Computed values

Task: estimate the PET-OMAD-S (machine-learned potential) result for tetragonal TiPd₇ intermetallic in I4/mmm, #139 (under biaxial strain of +2.4% in the (100) plane).
Answer: volume 15 Å^3/atom

Q: What does PET-OMAD-S (machine-learned potential) give for orthorhombic iron diselenide?
A: The volume is 16 Å^3/atom.
Measurements on FeSe2 (Pnnm) find a volume of 16.61 Å³/atom (diffraction).

Q: What does SevenNet-l3i5 (machine-learned potential) give for Ca2V2O7 in P-1 (+1% biaxial strain in the (001) plane)?
A: The volume is 14 Å^3/atom.

Task: estimate the DFT-PBEsol result for trigonal Hg₃SSe₂ in P3m1, #156 ([11-20] axis strained uniaxially by -1.6%).
Answer: volume 28 Å^3/atom